DFT results

r2SCAN+rVV10 predicts that C24H32N6NiO12 (P-1) has a conduction-band effective mass at 8° from the a axis of 6.5 m_e and a m_e* at 10° from the (010) plane normal of 15 m_e. In the lab, Bi2Se3 (R-3m) shows an electron mass of 0.15 m_e (single crystal, in the basal plane, magneto-optical transmission and Shubnikov-de Haas). In the lab, Bi2Se3 (rhombohedral, R-3m) shows an electron mass of 0.3 m_e (along c, parabolic fit to earlier experimental kz dispersion). r2SCAN+rVV10 gives orthorhombic Bi2Se3 (Pnma) an electron effective mass along the b axis of 0.34 m_e, an electron effective mass along c of 0.46 m_e and a conduction-band effective mass along a of 0.54 m_e. r2SCAN+rVV10 gives thallium protactinium sulfide (Tl₃PaS₄) (Cmmm, orthorhombic) a conduction-band effective mass along a of 1.3 m_e, an electron effective mass along c of 3.5 m_e and an electron effective mass along the b axis of 4.4 m_e. r2SCAN+rVV10 predicts that TlYSe2 (R-3m) has a m_e* (∥ ab) of 0.57 m_e and an electron effective mass along c of 3.4 m_e. r²SCAN gives La₂BiAsO₆ (Cmc2₁, orthorhombic) an electron effective mass along c of 0.92 m_e, a conduction-band effective mass along a of 1.1 m_e and an electron effective mass along the b axis of 1.5 m_e. r2SCAN+rVV10 predicts that LiAg₂SbSe₄ (I4̄, tetragonal) has a m_e* (∥ ab) of 0.17 m_e and an electron effective mass along c of 0.15 m_e. r²SCAN predicts that TlCuUS3 (Cmcm) has an electron effective mass along c of 1.0 m_e, a conduction-band effective mass along a of 3.0 m_e and an electron effective mass along the b axis of 8.0 m_e. r2SCAN+rVV10 predicts that difluorochlorine(III) tetrafluoroborate (P2₁/c, monoclinic) has an electron effective mass along the b axis of 5.3 m_e, a conduction-band effective mass at 6° from the a axis of 9.3 m_e and an electron m* at 6° relative to the a–b plane normal of 36 m_e. r2SCAN+rVV10 predicts that CsNpPo₂ (P6₃/mmc, hexagonal) has a m_e* (∥ ab) of 0.55 m_e and an electron effective mass along c of 0.79 m_e. r²SCAN predicts that LaZr9O20 (P1) has a m_e* (6° from [11̄0]) of 5.3 m_e, a m_e* (13° from [111]) of 21 m_e and a m_e* (4° from [111̄]) of 34 m_e. r2SCAN+rVV10 predicts that Rb₂NpSbTe₄ (P2/m, monoclinic) has an electron effective mass along the b axis of 0.15 m_e, a conduction-band effective mass at 7° from the a axis of 0.35 m_e and an electron m* at 7° relative to the a–b plane normal of 0.64 m_e. r2SCAN+U+rVV10 predicts that cesium strontium manganese bromide (Cs₃SrMn₂Br₉) (P3̄m1, trigonal) has a m_e* (∥ ab) of 0.45 m_e and an electron effective mass along c of 0.47 m_e. r2SCAN+rVV10 predicts that C5H11NO (P21/c) has an electron effective mass along c of 9.1 m_e and an electron effective mass along the b axis of 13 m_e. r2SCAN+rVV10 predicts that TmOCl (R-3m) has a m_e* (∥ ab) of 0.87 m_e. r2SCAN+rVV10 gives Li₂InSbBr₆ (R3̄, rhombohedral) a m_e* (∥ ab) of 0.80 m_e and an electron effective mass along c of 0.64 m_e. r2SCAN+rVV10 predicts that KYCdCl6 (P-31c) has a m_e* (∥ ab) of 0.82 m_e and an electron effective mass along c of 5.9 m_e. r2SCAN+rVV10 predicts that Ba₂NpSe₂S₂ (I4/mmm, tetragonal) has a m_e* (∥ ab) of 2.1 m_e and an electron effective mass along c of 7.3 m_e. r2SCAN+rVV10 gives cesium vanadium selenide (Cs₂VSe₃) (Cmcm, orthorhombic) an electron effective mass along c of 1.1 m_e, an electron effective mass along the b axis of 4.6 m_e and a conduction-band effective mass along a of 6.1 m_e. r2SCAN+U gives Sr2La2CoFeO8 (Pm) an electron effective mass along the b axis of 1.8 m_e and a conduction-band effective mass along a of 2.3 m_e. r2SCAN+rVV10 predicts that Na3ScNp2Se6 (C2/m) has an electron effective mass along the b axis of 0.33 m_e, a conduction-band effective mass at 2° from the a axis of 0.37 m_e and an electron m* at 2° relative to the a–b plane normal of 0.83 m_e. r²SCAN gives the Hf-Pt-Bi compound Hf₃Pt₄Bi₄ (I4̄2m, tetragonal) a m_e* (∥ ab) of 0.19 m_e and an electron effective mass along c of 0.44 m_e. r2SCAN+rVV10 predicts that C₁₂H₁₂AgN₃O₅ (P1̄, triclinic) has a conduction-band effective mass at 16° from the a axis of 4.2 m_e, a m_e* (5° from [11̄1̄]) of 8.1 m_e and a m_e* at 24° from the (010) plane normal of 37 m_e. r2SCAN+U gives FeSe₂O₅ (Pbcn, orthorhombic) an electron effective mass along c of 1.2 m_e, an electron effective mass along the b axis of 1.9 m_e and a conduction-band effective mass along a of 4.2 m_e. r2SCAN+U+rVV10 gives C₄H₈N₂NiO₆ (P2₁/c, monoclinic) a conduction-band effective mass at 2° from the a axis of 4.2 m_e, an electron effective mass along the b axis of 7.0 m_e and an electron m* at 2° relative to the a–b plane normal of 10 m_e.